At the DFT (PBE) level, a (110) slab of B2 CoFe (Pm-3m, cubic) (8.0-Å-thick slab) shows a mean density of states in a window of roughly ±0.2 eV centred on EF of 0.663 states/eV per atom, a spin polarization near the Fermi level of -56.88 % and a largest atomic spin magnetic moment of 2.899 μB.
At the DFT (PBEsol) level, a (11-20) slab of CaSiGe (R3m, rhombohedral) (11.7-Å-thick slab) shows a WF of 3.14 eV.
At the DFT (PBE) level, a (001) slab of silicon (Si) (5.5 Å film with H-terminated surfaces) shows an electron affinity χ of 3.38 eV.
At the CHGNet 0.3.0 (machine-learned potential) level, quartz (silica) (P3221, trigonal) shows a volume per atom of 13.8 Å³ per atom. In the lab, it shows a volume of 12.57 Å³/atom (diffraction).
According to DFT (PBEsol), Mg2ZnO3 (P-3m1, trigonal) has an enthalpy of formation of -2.30 eV atom⁻¹.
According to DFT (PBE), a 2D sheet of HfNbSe4 has a mean density of states in a window of roughly ±0.4 eV centred on EF of 0.433 states/eV per atom.
According to r2SCAN+rVV10, a neutral vacancy on the Sn sublattice in SnGeS2Se2 (C2/m, monoclinic) (36 atoms per supercell, pure elements as reference) (remark: doubtful: it includes the strain energy of another functional's geometry) has a formation enthalpy of 3.80 eV.
At the RPBE level, the (100) surface of IrPdSi2 (Pmn21) (8.7 Å film) (remark: doubtful: it includes the strain energy of another functional's geometry) shows a specific surface energy of 1.71 J m⁻².
According to DFT (r2SCAN), Ir4Cd (R-3m, rhombohedral) has a length of lattice vector a of 2.764 Å, a unit-cell edge length c of 34.22 Å, a density of 19.38 g/cm3, an average distance from each atom to its closest neighbor of 2.711 Å and a shortest interatomic distance of 2.697 Å.
According to DFT (PBEsol), N at the P position (next to 1 Al and 3 Ga) in Ga2AlP2Sb (P3m1, trigonal) (1 out of 8) has a length of lattice vector a of 3.949 Å, a unit-cell edge length c of 9.725 Å, a ⟨dNN⟩ (dopant site, 4-fold coordination) of 2.067 Å and a relative variation of the volume per atom of -4.309 %.
According to DFT (PBE), Cu at the Pd position in BePdF6 (R-3, rhombohedral) (1 out of 4) (remark: doubtful: the moment doesn't fit the electron count, so bands are partly filled on this k-mesh) has a total magnetization of the cell of 2.475 μB and a largest atomic spin magnetic moment of 1.052 μB.
At the r2SCAN+D3(BJ)-ATM level, a 2D sheet of MoReS4 (C2/m, monoclinic) (layer count 3) shows a WF of 4.57 eV.
At the DFT (PBEsol) level, CoCu2 (Fm-3m) (remark: without LO-TO splitting) shows a highest phonon wavenumber at q = 0 (without LO–TO splitting) of 266 cm⁻¹.
At the r2SCAN+D3(BJ) level, Sc at the Ti position in TiSnSSe3 (Pm, monoclinic) (25% Sc-doped) (remark: doubtful) shows a mean density of states in a window of roughly ±0.4 eV centred on EF of 0.253 states/eV per atom.
At the HSEsol level, a (11-20) slab of ordered PbTe0.5S0.5 (R-3m, rhombohedral) (4.4-Å-thick slab) shows a computed E_gap of 2.11 eV.
At the DFT (PBE) level, yttrium monotelluride (YTe) (P63/mmc, hexagonal) shows a computed E_gap of 0.00 eV. In the lab, YTe (Fm-3m) shows a band gap of 0 eV (a metal, no gap).